Task: estimate the DFT (PBEsol) result for rutile-type RuO2 (uniaxially strained by +0.5% along [001]).
Answer: calculated VBM–CBM gap 0.00 eV
As measured, unstrained RuO2 (P42/mnm) has a band gap of 0 eV (a metal, no gap).

Task: estimate the GLLB-SC result for bayerite H3AlO3 (P21/c) (-1% biaxial strain in the (100) plane).
Answer: calculated VBM–CBM gap 9.51 eV